Q: What does DFT-PBEsol give for Cl3 Cs2 Tl1 in Immm (+1.5% biaxial strain in the (001) plane, other dimensions held)?
A: The calculated minimum direct band gap is 4.037 eV.

Task: estimate the DD-r2SCANH+SOC result for F3 K1 Li2 in Immm.
Answer: calculated minimum direct band gap 13.51 eV

Q: What does HSEsol give for Co3 Hf1 In3 Zn3 Zr2 in Imm2 (+1% biaxial strain in the (001) plane) (remark: doubtful: the gap is so narrow that the bands may be crossed or inverted)?
A: The calculated minimum direct band gap is 0.378 eV.

Task: estimate the DFT-HSE06 result for Cl6 Mg1 Sb1 Tl1 in P312.
Answer: calculated minimum direct band gap 4.022 eV

Task: estimate the DFT-r2SCAN result for Cd4 S2 Se1 Te1 in I-4.
Answer: calculated minimum direct band gap 1.188 eV

Task: estimate the rSCAN result for cristobalite-type BAsO₄ (+1.2% biaxial strain in the (110) plane).
Answer: calculated minimum direct band gap 5.728 eV

Task: estimate the DFT-HSE06 result for Cu2 Mg1 S2 in R-3m.
Answer: calculated minimum direct band gap 1.992 eV

Q: What does DD-RSH-CAM+SOC give for tetragonal YNbO₄ in I4₁/a (-1.5% uniaxial strain along [001])?
A: The calculated minimum direct band gap is 6.919 eV.
In the lab, unstrained YNbO4 (C2/c) shows an optical gap of 4.4 eV (luminescence excitation spectrum).

Q: What does DFT-HSE06 give for Cd4 Hg3 S6 Se1 in R3m (at 4 GPa)?
A: The calculated minimum direct band gap is 0.756 eV.

Task: estimate the rev-vdW-DF2 result for trigonal Se (+2% uniaxial strain along [0001]).
Answer: calculated minimum direct band gap 0.358 eV
Experimentally, unstrained Se (P3221) has a smallest direct gap of 1.95 eV (at an unstated temperature).

Q: What does GW (G0W0 from PBE) give for B1 NaCl?
A: The calculated minimum direct band gap is 8.133 eV.
Experimentally, it has a band gap of 8.5 eV.

Q: What does PBEsol+D3(BJ) give for wurtzite BeO in P63mc (-1% uniaxial strain along [11-20])?
A: The calculated minimum direct band gap is 7.533 eV.
In the lab, unstrained BeO (wurtzite, P63mc) shows a band gap of 10.6 eV.

Q: What does DD-r2SCANH give for GaAlTeS in P3m1 (-0.8% biaxial strain in the (0001) plane)?
A: The calculated minimum direct band gap is 1.956 eV.

Task: estimate the DD-RSH-CAM result for MgZnO2 in C2/c.
Answer: calculated minimum direct band gap 5.510 eV
When MgZnO2 (alloy, P63mc) is measured, the band gap is 4.5 eV (film).

Task: estimate the RS-DDH result for MgTlBiCl6 in P312 (+1.2% biaxial strain in the (11-20) plane).
Answer: calculated minimum direct band gap 5.557 eV

Q: What does DD-RSH-CAM give for Ca1 F6 Si1 in R-3?
A: The calculated minimum direct band gap is 15.37 eV.

Task: estimate the evGW0@r2SCAN result for Ba1 Li1 P1 in P6₃/mmc.
Answer: calculated minimum direct band gap 1.844 eV

Task: estimate the HISS result for As1 Ba1 I1 Sr1 in R3m (on the lattice of BaSrSbI).
Answer: calculated minimum direct band gap 2.429 eV

Q: What does DFT-HSE06 give for Al2 Te4 Zn1 in P-42m?
A: The calculated minimum direct band gap is 2.313 eV.

Task: estimate the DFT-PBEsol result for Al3 As1 P2 in P3m1 (+0.75% biaxial strain in the (0001) plane).
Answer: calculated minimum direct band gap 2.245 eV

Task: estimate the PBE0 result for As2 Ga3 P1 in I-4m2 (+2.4% biaxial strain in the (001) plane, other dimensions held).
Answer: calculated minimum direct band gap 1.800 eV

Q: What does DFT-HSE06 give for Au1 Ga1 O2 in R-3m (at 5 GPa)?
A: The calculated minimum direct band gap is 2.885 eV.

Q: What does r2SCAN+SOC give for Be1 Cd1 Te4 Zn2 in P-42m (on the lattice of BeMgZn2Te4)?
A: The calculated minimum direct band gap is 1.653 eV.

Q: What does PBE0 give for B20 RuSi?
A: The calculated minimum direct band gap is 1.494 eV.
In experiments on it, the band gap is 0.31 eV (activated resistivity).